Simulation summary

| compound | space group | theory | mean atomic volume [Å³/atom] | experimental value |
|---|---|---|---|---|
| K2PdI4 | P4/mmm | r²SCAN+rVV10 | 40.5 | - |
| Ti2CO | R-3m | r²SCAN+rVV10 | 10.0 | - |
| Y4ScSi3 | P-31m | r2SCAN | 23.6 | - |
| TlAs | R-3m | PBE | 27.5 | - |
| SrSbS2F | P2_1/m | r²SCAN+rVV10 | 21.8 | - |
| SbF3 | C2/c | r²SCAN+rVV10 | 17.4 | SbF3 (Ama2): volume = 16.76 Å³/atom (diffraction) |
| SrBiI | Imm2 | r²SCAN+rVV10 | 35.4 | - |
| LiSrN | Pnma | optB86b-vdW | 16.4 | - |
| D022 HfAl3 | I4/mmm | r²SCAN+rVV10 | 16.9 | - |
| BaCu2Al | R-3m | r2SCAN | 22.9 | - |
| LaPdHg | P-62m | r2SCAN | 23.8 | - |
| TaSeS | R3m | r2SCAN | 21.6 | - |